First-principles data

[DFT-LDA] Ti2W (space group I4/mmm), -1.5% biaxial strain in the (001) plane: density of states within about 0.2 eV of the Fermi level = 1.661 states/eV per atom, mean Fermi velocity = 2.719 10⁵ m/s
[AM05] PbBa2SiSe6 (space group C2, no. 5) (remark: doubtful: the gap is so narrow that the bands may be crossed or inverted): theoretical band gap = 0.11 eV
[r2SCAN meta-GGA] Ca2Pd3 (space group Immm): lattice constant a = 4.506 Å, lattice constant b = 5.504 Å, lattice constant c = 8.449 Å, density = 6.330 g/cm³, mean distance to the nearest neighbour = 2.755 Å
[DFT (PBEsol)] ordered Mg0.5Zn0.5Se (space group R3m, no. 160), +1.5% biaxial strain in the (0001) plane: lowest optical phonon at the zone centre (negative if imaginary) = 51.79 cm⁻¹, mean lattice thermal conductivity at 300 K = 10.32 W/(m K), lattice thermal conductivity across the c axis at 300 K = 10.90 W/(m K), lattice thermal conductivity along the c axis at 300 K = 9.173 W/(m K), mean lattice thermal conductivity at 300 K with a single isotope of each element = 10.82 W/(m K)
[optPBE-vdW] Sc2Se3 (space group R-3m): theoretical band gap = 1.27 eV; vs lab value: Sc2Se3 (Fddd): band gap = 2.13 eV
[HSE06 hybrid DFT] Cs2ZnF5 (space group P4/mmm), +1% biaxial strain in the (001) plane: volume = 22.2 Å³/atom
[r2SCAN meta-GGA] InTaSeCl4 (space group C2, no. 5): lowest optical phonon at the zone centre (negative if imaginary) = 24.14 cm⁻¹, mean electronic relative permittivity = 4.495, long-wavelength refractive index (mean over directions) = 2.120
[HSE06 hybrid DFT] TaIrRuAl (space group R3m): volume = 14.7 Å³/atom
[HSE12] alpha-Pt2Si, +1.2% biaxial strain in the (100) plane: lowest optical phonon at the zone centre (negative if imaginary) = 134.3 cm⁻¹
[PET-OMAD-S (machine-learned potential)] delta-WN: elastic constant C44 = 76.83 GPa, Poisson's ratio (Hill average) = 0.354, longitudinal speed of sound in a polycrystal = 5.635 km/s, transverse speed of sound in a polycrystal = 2.681 km/s, elastic Debye temperature = 415.3 K
[r2SCAN meta-GGA] ordered Cd0.5Hg0.5S (space group C2, no. 5), -1.2% biaxial strain in the (010) plane (remark: without LO-TO splitting): top optical phonon = 333 cm-1
[WC] Rh2LaGe2 (space group I4/mmm, no. 139): volume = 18.4 Å³/atom
[HISS] In2BiCsBr6 (space group R3, no. 146): bulk modulus = 12 GPa
[DFT-LDA] SbAlPAs (space group P-4m2) (remark: without LO-TO splitting): top optical phonon = 398 cm-1
[DFT-LDA] 2H-WSe2, at 3 GPa: volume = 18.5 Å³/atom; vs lab value: WSe2 (P63/mmc) at ambient pressure: volume = 20.26 Å³/atom (diffraction)
[r2SCAN meta-GGA] SnInCuTe3Se (space group P1, no. 1): energy of formation = -0.33 eV/atom
[HSE06 hybrid DFT] IrMo2Si3 (space group P4/mmm, no. 123), +3% biaxial strain in the (110) plane: lowest optical phonon at the zone centre (negative if imaginary) = 10.82 cm⁻¹
[vdW-DF3-opt2] Mo3C2 (space group R-3c, no. 167): energy of formation = -0.14 eV/atom; vs lab value: Mo3C2 (phase not stated): formation enthalpy = -64 kJ/mol
[HSE03] CaNi4S2O6 (space group P-3m1) (remark: doubtful: the cell and its end members may not have kept one structure): energy of mixing from CaNi4O8 and CaNi4S8 in the R-3m structure = 69.50 meV/atom
[r2SCAN meta-GGA] L12 Mn3Ge (space group Pm-3m, no. 221), +1.2% uniaxial strain along [001]: volume = 13.6 Å³/atom
[r2SCAN meta-GGA] AlGa2PSb2 (space group P3m1, no. 156), +2% biaxial strain in the (10-10) plane, other dimensions held: mean distance to the nearest neighbour = 2.534 Å, shortest distance from Ga to its first shell of neighbours = 2.391 Å, longest distance from Ga to its first shell of neighbours = 2.704 Å
[SevenNet-l3i5 (machine-learned potential)] MgKRbGeO4 (space group I-4, no. 82): shear modulus (Hill average) = 19.05 GPa, Young's modulus (Hill average) = 51.15 GPa, elastic constant C11 = 111.7 GPa, elastic constant C12 = 24.25 GPa, elastic constant C13 = 46.06 GPa, elastic constant C33 = 53.65 GPa
[r2SCAN meta-GGA] Sr2PI (space group P-3m1): lowest optical phonon at the zone centre (negative if imaginary) = 34.21 cm⁻¹
[HSEsol] ZnRuPtZr (space group F-43m, no. 216): volume = 15.3 Å³/atom
[PET-MAD-S 1.6 (machine-learned potential)] Li4HF3 (space group Pm-3m, no. 221): energy of formation = -2.51 eV/atom
[r2SCAN+SOC] V2HfO (space group Cmmm, no. 65): net moment = 0.25 μB/atom
[HSE06 hybrid DFT] chalcopyrite BeSiN2, -1% biaxial strain in the (110) plane: theoretical smallest direct gap = 4.812 eV
[WC] MgCaSe2 (space group P4/mmm, no. 123) (remark: doubtful): mean electron mass = 0.28 m_e
[HISS] Ag2MnSnSe4 (space group I-42m): volume = 27.2 Å³/atom
[r2SCAN+rVV10] TaAl2F8 (space group C2/m): volume = 15.7 Å³/atom
[LDA (VWN)] gupeiite (Fe3Si), -1.6% uniaxial strain along [001]: theoretical band gap = 0.00 eV; vs lab value: unstrained Fe3Si (Fm-3m): band gap = 0 eV (metallic, no gap)
[DFT (PBEsol)] Pb3GeO8 (space group R-3, no. 148): elastic Debye temperature = 392.2 K